DFT results

| Crystal | Space group | System | Method | Result | observed |
|---|---|---|---|---|---|
| potassium chloride KCl | - | - | DFT-LDA | shear modulus (Hill average) 11.75 GPa; Young's modulus (Hill average) 30.36 GPa; elastic constant C11 59.44 GPa; elastic constant C12 6.76 GPa; elastic constant C44 6.37 GPa | shear modulus 10 GPa, Young's modulus 24 GPa (298 K, forged single crystal), C11 41 GPa (single crystal, 308 K, ultrasonic pulse superposition), C12 6.6 GPa (rocksalt), C44 6.2 GPa (rock-salt, single crystal, 293 K) |
| Ta3W3Al2 | R32 | - | PET-OMAD-S (machine-learned potential) | shear modulus (Hill average) 92.13 GPa; Young's modulus (Hill average) 240.4 GPa; elastic constant C11 322.5 GPa; elastic constant C12 139.9 GPa; elastic constant C13 154.4 GPa; elastic constant C33 305.1 GPa | - |
| rhombohedral GeTe | - | pressurized to 0.5 GPa | DFT (PBEsol) | shear modulus (Hill average) 35.05 GPa; Young's modulus (Hill average) 84.21 GPa; elastic constant C11 110.1 GPa; elastic constant C12 20.13 GPa; elastic constant C13 28.29 GPa | GeTe (R3m) at ambient pressure: shear modulus 23.4 GPa (ultrasonic pulse-echo time of flight); GeTe (rhombohedral, R3m) at ambient pressure: Young's modulus 58.5 GPa (ceramic, 300 K, derived from ultrasonic sound velocities) |
| TiW2Al intermetallic | P4/mmm, no. 123 | - | PET-OMAD-S (machine-learned potential) | shear modulus (Hill average) 58.51 GPa; Young's modulus (Hill average) 158.5 GPa; elastic constant C11 219.1 GPa; elastic constant C12 187.2 GPa; elastic constant C13 120.3 GPa; elastic constant C33 348.7 GPa | - |
| fluorite CdF2 | - | in the HgF2 lattice | r2SCAN+rVV10 | shear modulus (Hill average) 25.88 GPa; Young's modulus (Hill average) 69.66 GPa; elastic constant C11 146.7 GPa; elastic constant C12 39.48 GPa; elastic constant C44 15.14 GPa | unstrained CdF2 (Fm-3m): shear modulus 33 GPa, C12 66.74 GPa; unstrained CdF2 (cubic, Fm-3m): C11 184 GPa, C44 21.8 GPa |
| magnesium oxide MgO | - | - | DFT (PBEsol) | shear modulus (Hill average) 127.6 GPa; Young's modulus (Hill average) 303.0 GPa; elastic constant C11 300.5 GPa; elastic constant C12 91.71 GPa; elastic constant C44 146.0 GPa; Poisson's ratio (Hill average) 0.187 | shear modulus 130.2 GPa (periclase (rocksalt), 298 K, adiabatic), Young's modulus 303.4 GPa (ceramic), C11 289.2 GPa (rock-salt, single crystal, 293 K), C12 95 GPa (cubic, single crystal, 298 K), C44 148 GPa (single crystal, 293 K, ultrasonic), Poisson's ratio 0.175 (cubic, polycrystal, 293 K) |
| Mg8SiGe3 | Pm-3m, no. 221 | - | DFT (PBEsol) | shear modulus (Hill average) 42.83 GPa; Young's modulus (Hill average) 101.5 GPa; highest zone-centre vibration of the computed cell 325.0 cm⁻¹; energy of mixing from Mg2Si and Mg2Ge in the Fm-3m structure 0.117 meV/atom; Poisson's ratio (Hill average) 0.184; longitudinal speed of sound in a polycrystal 6.227 km/s | - |
| TiSi3Ru4 | Im-3m, no. 229 | - | DFT (PBEsol) | shear modulus (Hill average) 142.8 GPa; Young's modulus (Hill average) 365.6 GPa; highest zone-centre vibration of the computed cell 340.5 cm⁻¹; energy of mixing from TiRu and SiRu in the Pm-3m structure -83.28 meV/atom; Poisson's ratio (Hill average) 0.280; longitudinal speed of sound in a polycrystal 7.279 km/s | - |
| TlInS2-II | - | - | DFT (PBEsol) | shear modulus (Hill average) 25.28 GPa; Young's modulus (Hill average) 65.79 GPa; elastic constant C11 91.54 GPa; elastic constant C12 38.48 GPa; elastic constant C13 38.50 GPa | - |
| Pb2TeSe | P4/mmm, no. 123 | - | GFN1-xTB (tight binding) | shear modulus (Hill average) 48.01 GPa; Young's modulus (Hill average) 123.6 GPa; Poisson's ratio (Hill average) 0.288; longitudinal speed of sound in a polycrystal 4.199 km/s; transverse speed of sound in a polycrystal 2.293 km/s; elastic Debye temperature 250.0 K | - |
| beta-SrBr2 | Fm-3m, no. 225 | - | DFT (PBEsol) | shear modulus (Hill average) 11.35 GPa; Young's modulus (Hill average) 30.42 GPa; elastic constant C11 63.05 GPa; elastic constant C12 16.04 GPa; elastic constant C44 6.64 GPa | - |
| GaBP2 | P3m1, no. 156 | - | DFT (PBEsol) | shear modulus (Hill average) 81.63 GPa; Young's modulus (Hill average) 196.9 GPa; elastic constant C11 218.1 GPa; elastic constant C12 52.40 GPa; elastic constant C13 40.68 GPa | - |
| IrCu intermetallic | P4/mmm, no. 123 | - | PET-OMAD-S (machine-learned potential) | shear modulus (Hill average) 82.10 GPa; Young's modulus (Hill average) 220.6 GPa; elastic constant C11 358.2 GPa; elastic constant C12 228.3 GPa; elastic constant C13 177.7 GPa; elastic constant C33 271.1 GPa | - |
| Nb | - | pressurized to 2 GPa | PET-OMAD-S (machine-learned potential) | shear modulus (Hill average) 23.10 GPa; Young's modulus (Hill average) 66.00 GPa; elastic constant C11 204.6 GPa; elastic constant C12 128.8 GPa; elastic constant C44 16.39 GPa; Poisson's ratio (Hill average) 0.429 | Nb (Im-3m): Poisson's ratio 0.397 (293 K, isotropic aggregate); Nb (Im-3m) at ambient pressure: Young's modulus 110 GPa (polycrystal, 293 K, cast niobium), C12 135 GPa (single crystal, 300 K); Nb (bcc, Im-3m) at ambient pressure: shear modulus 37.5 GPa (polycrystal, 298 K), C11 242 GPa, C44 28 GPa (single crystal, ultrasonic) |
| Zn2SSe | P3m1, no. 156 | ε_biax = -1% in the (0001) plane | DFT (PBEsol) | shear modulus (Hill average) 30.72 GPa; Young's modulus (Hill average) 81.20 GPa; elastic constant C11 119.7 GPa; elastic constant C12 59.09 GPa; elastic constant C13 45.54 GPa | - |
| AlBN2 | P-4m2, no. 115 | - | DFT (PBEsol) | shear modulus (Hill average) 178.3 GPa; Young's modulus (Hill average) 437.6 GPa; elastic constant C11 562.3 GPa; elastic constant C12 42.94 GPa; elastic constant C13 172.2 GPa | - |
| ScGaAl2N4 | P4mm | - | SevenNet-l3i5+D3(BJ) (machine-learned potential) | shear modulus (Hill average) 139.2 GPa; Young's modulus (Hill average) 346.6 GPa; elastic constant C11 440.2 GPa; elastic constant C12 59.00 GPa; elastic constant C13 167.2 GPa; elastic constant C33 372.0 GPa | - |
| hexagonal diamond Si | P63/mmc, no. 194 | - | PET-OMAD-S (machine-learned potential) | shear modulus (Hill average) 49.82 GPa; Young's modulus (Hill average) 125.2 GPa; elastic constant C11 157.7 GPa; elastic constant C12 57.91 GPa; elastic constant C13 37.98 GPa; elastic constant C33 186.2 GPa | Si (phase not stated): shear modulus 66.5 GPa (isotropic average), Young's modulus 160 GPa (membrane material) |
| rubidium bromide RbBr | Fm-3m, no. 225 | in the RbI lattice | DFT-LDA | shear modulus (Hill average) 5.68 GPa; Young's modulus (Hill average) 12.92 GPa; elastic constant C11 14.49 GPa; elastic constant C12 1.68 GPa; elastic constant C44 5.24 GPa | unstrained RbBr (NaCl structure, Fm-3m): Young's modulus 16.71 GPa (polycrystal, 298 K, Voigt-Reuss-Hill average of single-crystal constants, from single-crystal elastic constants); unstrained RbBr (rock salt, Fm-3m): shear modulus 6.46 GPa (single crystal, 295 K, Hill average of single-crystal constants, ultrasonic pulse) |
| hafnium zirconium carbide HfZr3C4 | Pm-3m, no. 221 | - | PET-OMAD-S (machine-learned potential) | shear modulus (Hill average) 143.1 GPa; Young's modulus (Hill average) 354.5 GPa; highest zone-centre vibration of the computed cell 545.0 cm⁻¹; energy of mixing from ZrC and HfC in the Fm-3m structure 3.131 meV/atom; Poisson's ratio (Hill average) 0.238; longitudinal speed of sound in a polycrystal 7.113 km/s | - |
| wurtzite ZnO | P63mc | at 4 GPa | DFT (PBEsol) | shear modulus (Hill average) 36.04 GPa; Young's modulus (Hill average) 100.8 GPa; elastic constant C11 215.5 GPa; elastic constant C12 146.5 GPa; elastic constant C13 132.3 GPa | ZnO (P63mc) at ambient pressure: shear modulus 45.6 GPa (ceramic, pore-free), Young's modulus 123.5 GPa (polycrystal, 298 K), C12 121.1 GPa (single crystal); ZnO (hexagonal, P63mc) at ambient pressure: C13 101.3 GPa (single crystal, 293 K, ultrasonic); ZnO (zincite, P63mc) at ambient pressure: C11 209 GPa (single crystal, 298 K) |
| mercury cadmium sulfide HgCdS2 | P3m1, no. 156 | - | DFT (PBEsol) | shear modulus (Hill average) 16.26 GPa; Young's modulus (Hill average) 44.78 GPa; elastic constant C11 84.35 GPa; elastic constant C12 53.08 GPa; elastic constant C13 44.33 GPa; elastic constant C33 93.22 GPa | - |
| graphite (C) | P63/mmc, no. 194 | pressurized to 8 GPa | rev-vdW-DF2 | shear modulus (Hill average) 147.6 GPa; Young's modulus (Hill average) 362.2 GPa; elastic constant C11 1231 GPa; elastic constant C12 230.8 GPa; elastic constant C13 -0.43 GPa; elastic constant C33 121.7 GPa | C (graphite, P63/mmc) at ambient pressure: shear modulus 9.7 GPa (polycrystal, 298 K, isotropic graphite, extrapolated to zero porosity), Young's modulus 1000 GPa (single crystal, whisker, tensile modulus along whisker axis), C11 1060 GPa (298 K, highly ordered pyrolytic graphite, in air), C12 180 GPa (300 K), C13 15 GPa (single crystal, 293 K), C33 35 GPa (highly oriented pyrolytic graphite) |
| TaNb2CN2 | P-6m2 | - | SevenNet-l3i5 (machine-learned potential) | shear modulus (Hill average) 151.8 GPa; Young's modulus (Hill average) 394.3 GPa; elastic constant C11 503.0 GPa; elastic constant C12 217.3 GPa; elastic constant C13 208.9 GPa; elastic constant C33 682.8 GPa | - |